r2SCAN meta-GGA predicts that MoB2 (molybdenum diboride) in No. 194 (+2.25% axial strain in the [1-100] direction) has a volume of 9.3 Å³ per atom. Experimentally, unstrained MoB2 (P6/mmm) has a volume of 8.14 Å³/atom (diffraction).

GFN1-xTB (tight binding) predicts that ordered Ge0.5Si0.5C in No. 156 ((11-20) biaxial strain, ε = +2.4%) has a volume of 12.2 Å³ per atom.

HSE06 hybrid DFT gives HfSSe3Ta in No. 156 (with the lattice vectors of HfVSSe3) a calculated band gap of 0.00 eV.

DFT (PBE) gives a freestanding sheet of HfS2Te (remark: doubtful) a work function of 4.69 eV.

DFT-LDA gives AlAs4B3 in No. 215 ((001) biaxial strain, ε = -1.5%) a mean electron mass of 0.32 electron masses.

DFT (PBEsol) gives LuNi2Si2 in No. 139 a volume of 14.1 Å³ per atom.

PBE0 gives α-quartz SiO2 in P3221 a calculated smallest direct gap of 8.630 eV. Experimentally, SiO2 (P42/mnm) has an optical gap of 8.75 eV (single crystal, 290 K, optical absorption threshold).

PET-OMAD-S (machine-learned potential) predicts that ordered In0.75Ga0.25P0.25As0.75 in No. 6 has an energy of formation of -0.22 eV per atom.

rev-vdW-DF2 predicts that NbTe4W in No. 187 ((0001) biaxial strain, ε = -1%) has a density of states within about 0.2 eV of the Fermi level of 0.635 states/eV per atom, an energy relative to the unstrained cell of 2.453 meV/atom and a mean in-plane stress, positive in tension of -1.366 GPa.

DFT (PBEsol) gives corundum V2O3 in R-3c (+3% shear strain between [0001] and [1-100]) a mean distance to the nearest neighbour of 1.939 Å, a shortest distance from O to its first shell of neighbours of 1.937 Å and a longest distance from O to its first shell of neighbours of 2.037 Å.

DFT (PBEsol) gives ordered CdS0.5Se0.5 in No. 26 (ordered, space group Pmc21, 25% unlike pairs) (remark: doubtful: it includes the strain energy of another functional's geometry) an energy relative to the Pm order of 1.386 meV/atom.

DFT (PBE) predicts that MoO4Sn in No. 65 (strained +2.4% in shear between [010] and [100]) has a mean distance to the nearest neighbour of 2.041 Å, a shortest distance from O to its first shell of neighbours of 2.005 Å and a longest distance from O to its first shell of neighbours of 2.092 Å.